First-principles data

1. MgZnSn2O6 (space group Cm): MACE-MPA-0+D3(BJ) (machine-learned potential) atomic volume 12 Å3/atom
2. PtS4Sn (space group P-3m1, no. 164): r²SCAN+rVV10 C33 27.17 GPa, C44 12.21 GPa, isotropic Poisson ratio (VRH) 0.237
3. SrPbO2 (space group P4/mmm): DFT-PBEsol C44 40.14 GPa, isotropic Poisson ratio (VRH) 0.285, aggregate compressional wave velocity VP 4.540 km/s, aggregate shear-wave velocity VS 2.488 km/s, θD^el 320.5 K
4. K2PbSnCl6 (space group P4/mmm): DFT (LDA) theoretical Eg 1.2 eV
5. SbSe3 (space group P4/mmm, no. 123), +5.4% shear strain between [001] and [100]: DFT (r2SCAN) (remark: doubtful) average Fermi velocity 10.77 10⁵ m/s
6. Fe2Pt3Ni3 (space group Pmmm): DFT (LDA) magnetic moment per atom 1.1 μB/atom
7. CdP2Sn (space group R3m, no. 160): PET-OMAD-S (machine-learned potential) atomic volume 25 Å3/atom
8. HfZrNb3N5 (space group Imm2): DFT-PBE theoretical Eg 0.0 eV
9. L12 Fe3Pt (space group Pm-3m), -1.2% biaxial strain in the (001) plane: DFT (r2SCAN) magnetic moment per atom 2.3 μB/atom; vs lab value: unstrained Fe0.75Pt0.25 (Pm-3m): saturation moment per atom 2.15 μB
10. BaCaNb2O6 (space group Pmm2): DFT-PBEsol density 5.809 g/cm3, mean nearest-neighbour distance 2.152 angstrom, unit-cell parameter a 4.021 angstrom, cell parameter along the b axis 5.698 angstrom, c-axis length 5.729 angstrom, Nb-site bond length averaged over the 6 nearest neighbours 2.018 angstrom
11. CuPt-ordered In0.5Ga0.5Sb: CHGNet 0.3.0 (machine-learned potential) atomic volume 33 Å3/atom
12. α-OSn (space group P4/nmm, no. 129), +1.2% biaxial strain in the (001) plane: PBE+D3(BJ) unit-cell parameter a 3.884 angstrom, c-axis length 4.708 angstrom, density 6.298 g/cm3, mean nearest-neighbour distance 2.255 angstrom, shortest bond length from O to its first coordination sphere 2.255 angstrom, maximum distance from O to its first-shell neighbors 2.255 angstrom; vs lab value: unstrained OSn (romarchite, P4/nmm): a = 3.79, c = 4.83 Å; unstrained OSn (tetragonal, P4/nmm): density 6.446 g/cm³
13. S5SeSn6 (space group Amm2, no. 38), -2% biaxial strain in the (001) plane: rev-vdW-DF2 atomic volume 24 Å3/atom
14. ordered Cd0.875Hg0.125S (space group Cm, no. 8), -1% biaxial strain in the (010) plane: DFT-PBEsol maximum distance from Hg to its first-shell neighbors 2.544 angstrom, out-of-plane strain normal to (010) 1.180 %
15. hcp Tc (space group P63/mmc): DFT-PBEsol atomic volume 14 Å3/atom; vs lab value: volume 14.30 Å³/atom (diffraction)
16. Mg2SiO4 (space group P63mc): DFT-PBE atomic volume 11 Å3/atom; vs lab value: Mg2SiO4 (Pnma): volume 10.34 Å³/atom (diffraction)